Calculations on B₂AsSb in P4̄m2 (+1.2% equibiaxial strain in (001)) with PET-MAD-S 1.6 (machine-learned potential) yield a lowest zone-centre optic mode frequency (negative when imaginary) of 158.7 cm^-1.
Calculations on CO₂ in I4̄2d with PET-OMAD-S (machine-learned potential) (remark: without LO-TO splitting) yield a maximum zone-center phonon frequency (no LO-TO splitting) of 1068 cm^-1. In the lab, CO2 (alpha-CO2 (cubic), Pa-3) shows a highest zone-centre phonon of 2344 cm⁻¹ (film, 65 K, infrared transmission spectroscopy).
With PBE0@PBE, we obtain for rock-salt BaSe in Fm-3m (-0.75% biaxial strain in the (001) plane) a calculated minimum vertical band gap of 3.633 eV. As measured, unstrained BaSe (NaCl structure, Fm-3m) has a smallest direct gap of 3.66 eV (2 K, at X).
Calculations on rosiaite (PbSb₂O₆) with HSE06@PBE yield a calculated minimum vertical band gap of 3.479 eV.